Q: What does HSE06 give for C22H10F6 (P21/c)?
A: The calculated band-gap energy is 3.11 eV.

Task: estimate the r²SCAN result for PdAg5 (Immm).
Answer: calculated band-gap energy 0.00 eV

Task: estimate the HSE06 result for Tl3SbO7 (Cmcm).
Answer: calculated band-gap energy 0.30 eV

Q: What does HSE06 give for Mg30CoTiO32 (P4/mmm)?
A: The calculated band-gap energy is 2.38 eV.

Q: What does HSE06 give for GaBr3 (P21/c)?
A: The calculated band-gap energy is 4.45 eV.

Task: estimate the r²SCAN+U result for GaCrMoO6 (P42nm).
Answer: calculated band-gap energy 1.38 eV

Task: estimate the r²SCAN result for LiAcRuH6 (P-6m2).
Answer: calculated band-gap energy 0.22 eV

Task: estimate the r²SCAN result for Y3Zn4Ga2 (C2/m).
Answer: calculated band-gap energy 0.00 eV

Q: What does HSE06 give for Cs2LaYSe4 (P2/m)?
A: The calculated band-gap energy is 2.73 eV.

Q: What does HSE06 give for Sc3SbO7 (Cmcm)?
A: The calculated band-gap energy is 5.15 eV.

Task: estimate the r²SCAN result for La3Ta2O2N5 (I4/mmm).
Answer: calculated band-gap energy 0.83 eV

Q: What does HSE06 give for Cu2Ge3Te4 (C2/m)?
A: The calculated band-gap energy is 0.67 eV.

Task: estimate the HSE06 result for Ca2ReN3 (C2/c).
Answer: calculated band-gap energy 0.00 eV

Q: What does HSE06 give for LaBiS3 (P21/c)?
A: The calculated band-gap energy is 2.29 eV.

Q: What does r²SCAN give for LaFe2Al9 (I41/amd)?
A: The calculated band-gap energy is 0.00 eV.

Q: What does r²SCAN give for PdAg3Au2 (P6/mmm)?
A: The calculated band-gap energy is 0.00 eV.

Task: estimate the HSE06 result for Nd5Tc2O12 (C2/m) (remark: 4f levels left out).
Answer: calculated band-gap energy 1.17 eV

Q: What does HSE06 give for Ca6PuO8 (Fm-3m)?
A: The calculated band-gap energy is 3.61 eV.

Q: What does HSE06 give for BaNi2(PO4)2 (R-3)?
A: The calculated band-gap energy is 5.60 eV.

Q: What does HSE06 give for CaPbSe2 (P4/mmm)?
A: The calculated band-gap energy is 1.02 eV.

Q: What does r²SCAN give for Mg2Au4Ga (C2/m)?
A: The calculated band-gap energy is 0.00 eV.

Task: estimate the HSE06 result for C14H12ClNO3 (P-1).
Answer: calculated band-gap energy 3.69 eV

Q: What does HSE06 give for Ge2SeS (P21/m)?
A: The calculated band-gap energy is 1.54 eV.
As measured, Ge2SeS (alloy, Pnma) has a band gap of 1.38 eV (polarised absorption and photoreflectance).

Q: What does HSE06 give for LiPu2Br6 (P-31m)?
A: The calculated band-gap energy is 0.26 eV.